DFT results

compound	symmetry	system	functional	remark	largest on-site spin moment [Bohr magnetons]	experiment
CrSnTe$_{3}$	-	two-dimensional structure	SCAN	-	3.108	-
rhombohedral MnCdSe$_{2}$(11$\bar{2}$0) surface	R3m	6.4-Å-thick slab	GGA-PBEsol	-	4.251	-
monoclinic GeSi$_{5}$N$_{8}$	Pm	$\mathrm{Al_{Si}}$ center (site 4 of 5), Al doping level: 20%	SCAN	-	0.121	-
tetragonal CoSr$_{2}$LiN$_{2}$	P4$_{2}$/mnm	-	GGA-PBE	-	1.533	-
rhombohedral FeLa$_{3}$O$_{6}$	R3	-	r²SCAN	-	3.920	-
tetragonal ZrO$_{2}$	P4$_{2}$/nmc	$\mathrm{Nb_{Zr}}$ center, 25% Nb doping, -0.5% biaxial strain in the (001) plane	GGA-PBEsol	doubtful	0.712	-
VCrF6	R-3	-	HSE	-	2.903	-
orthorhombic SnSiO$_{4}$	Cmmm	$\mathrm{N_{O}}$ center (4-fold site), N doping level: 25%	r²SCAN	doubtful	0.630	-
CrCl3	C2/m	sheet, 2 layers	HSE	-	3.004	-
monoclinic MnMgK$_{2}$F$_{6}$(110) surface	C2/m	9.3-Å-thick slab	GGA-PBE	-	4.131	-
rhombohedral Co$_{3}$RuSi$_{4}$	R3	-	GGA-PBE	-	0.246	-
DyAl2	Fd-3m	-	LDA	-	5.446	ordered moment = 9.1 μB (for Dy, neutron diffraction)
CoC2N2S2	C2/m	-	r2SCAN+rVV10	-	2.277	ordered moment = 3.018 μB (for Co, 1.5 K, powder neutron diffraction)
orthorhombic VTiO$_{4}$(100) surface	Pmn2$_{1}$	5.6-Å-thick slab	GGA-PBEsol	-	0.647	-
thortveitite-type V$_{2}$Mn$_{2}$O$_{7}$	-	-	r²SCAN	-	4.361	V2Mn2O7 (alpha, triclinic, P-1): ordered moment = 5.19 μB (single crystal, for Mn, 4 K, single-crystal neutron diffraction refinement)
Cu2CoSnS4	I-42m	-	r2SCAN+rVV10	-	2.247	-